DFT results

## Sr2CuSi in R3m, (0001) surface, sites: 1
RPA, on RPBE's structures results
adsorption energy ΔE_ads of F at the random-phase approximation (RPA) level: -3.12 eV

## CeCo2Si2 (cerium cobalt silicide) in I4/mmm
r²SCAN results
elastic shear modulus: 76 GPa
elastic modulus (E): 190 GPa

## ScRh2Sn2 in Pmmn, (011) surface
r²SCAN results
electron work function: 3.5 eV

## YZnAsO in P4/nmm
HSE06+D3 results
magnetic moment per atom: 0.0 μ_B/atom

## Zn2PN3 in Cmc21
a hybrid's calculation of manganese's light (HSE06 ΔSCF on r2SCAN+U's structure, scaled to measurement) results
Mn²⁺ emission energy: 1.873 eV

## Ca2Hf7O16 (calcium hafnium oxide) in R-3
HSE results
volume per atom: 12 A^3/atom
experimental value: volume = 12.21 Å³/atom (diffraction)

## CdGa2SnP4 in I-42m
HSEsol results
calculated minimum direct energy gap: 1.70 eV
calculated E_g^SOC: 1.66 eV
ρ_calc: 4.62 g/cm³
energy relative to competing phases: 26 meV per atom

## CsZnTl4 intermetallic in Cmcm
r²SCAN results
ρ_calc: 8.86 g/cm³
energy relative to competing phases: 91 meV per atom
E_coh per atom: 1.76 eV/atom
DOS(E_F): 0.43 per eV per atom

## ZrCrSi (zirconium chromium silicide) in Pnma, (210)-oriented surface, NM calculation
r²SCAN results
electron work function: 4.4 eV

## brownmillerite Ba2In2O5, gap: G0W0, wavelength: 589, thickness: 500
r2SCAN with independent particles and G0W0's gap, at long wavelengths results
index of refraction n(λ → ∞) at the independent-particle level: 1.95
independent-particle birefringence Δn in the long-wavelength limit: 0.074

## Ag2SnSeS2 in Cmc21
r²SCAN results
magnetic moment per atom: 0.0 μ_B/atom

## PrFeGe3 in I4mm
r²SCAN results
remark: 4f moments left out
magnetic moment per atom: 0.2 μ_B/atom

## InAsSe in Pnma
r2SCAN+rVV10, with faces that a learned potential relaxed and DFT didn't results
E_f (5 nm NP, from slabs relaxed by MLIP, not DFT): -0.298 eV/atom

## InB3O6 in C2
DD-r2SCANH with spin-orbit coupling results
E_g^dir − E_g (DD-r2SCANH): 0.35 eV

## HgGaSbTe in R3m
the study of doping limits (r2SCAN+rVV10, against HSE06's band edges) results
n-type Fermi-level pinning position below the conduction band edge: -0.34 eV
p-type doping limit relative to the valence band maximum: 0.17 eV
max(n-type doping limit below CBM, p-type doping limit above VBM): 0.17 eV

## LiCa26O27 in Fm-3m
r²SCAN results
bulk modulus K: 114 GPa

## In2Ir2O7 (indium iridium oxide) in Fd-3m, (111)-oriented surface
r²SCAN results
remark: on the second side of (111), with the saddle 0.76 eV below the gas
activation barrier E_a for dissociative adsorption of H2O(g) calculated with the r2SCAN functional: 0.00 eV

## defect chalcopyrite CdGa2Te4
HSE06+D3 results
E_f: -0.4 eV/atom

## ZrFe6Ge4 (zirconium iron germanide) in R-3m
r²SCAN results
magnetic moment per atom: 0.0 μ_B/atom

## NaInO2 (sodium indium oxide) in R-3m
HSE06+D3 results
calculated energy band gap: 3.8 eV
experimental value: band gap = 3.9 eV (rhombohedral delafossite, powder, diffuse reflectance spectroscopy)

## Mn6GeSi in C2/m
r²SCAN results
largest local moment: 3.47 μB
saturation magnetization: 0.00 T
absolute spin polarisation at the Fermi level: 0.00 %

## ZrO2 (zirconium oxide) in Pca21
SCAN results
volume per atom: 11 A^3/atom
experimental value: volume = 11.28 Å³/atom (diffraction)

## FeCoNi3 intermetallic in Cm
r²SCAN results
magnetic moment per atom: 1.4 μ_B/atom

## Ca3Pt4Al7 intermetallic in C2/m
r²SCAN results
E_f: -0.9 eV/atom

## MgSiAsP in I212121
r²SCAN results
ε_∞ (r2SCAN): 8.19

## Ac4InTe3 in Cmmm
r²SCAN results
magnetic moment per atom: 0.0 μ_B/atom

## D88 Ti5Si3
r²SCAN results
E_f: -0.8 eV/atom
experimental value: formation enthalpy = -138 kcal/mol (298 K)

## tetragonal ZrOS in P4/nmm
DD-RSH-CAM with spin-orbit coupling results
calculated energy band gap: 1.6 eV

## LiCu7In8Te16 (lithium copper indium telluride) in I-4, (112)-oriented surface
r²SCAN results
surface energy σ: 0.4 J/m²

## W2CoB2 (tungsten cobalt boride) in Immm, (112)-oriented surface
r²SCAN results
adsorption energy of intact N2 (r²SCAN): -0.81 eV

## ScInS3 in Cmc21
r²SCAN results
energy of the next band above the CBM at the same k-point, relative to the CBM: 0.21 eV
smallest energy separation to the next band among states near the valence band maximum: 0.16 eV
hole effective mass in the lightest direction: 0.44 m0
effective hole mass m_h* along the direction of largest mass: 2.00 m0
energy separation between the VBM and the opposite-spin valence band edge: 0.00 eV
energy separation between the highest and second-highest valence bands at the VBM k-point: 0.25 eV

## Zr3N2 in R-3c, dilute Cu solute
r²SCAN results
Cu solution energy E_sol: 1.81 eV
E_sol(Cu) at the solubility limit: 2.21 eV
lattice volume change per dissolved copper atom: 14.5 Å^3
heat of solution at saturation minus that from the element: 0.41 eV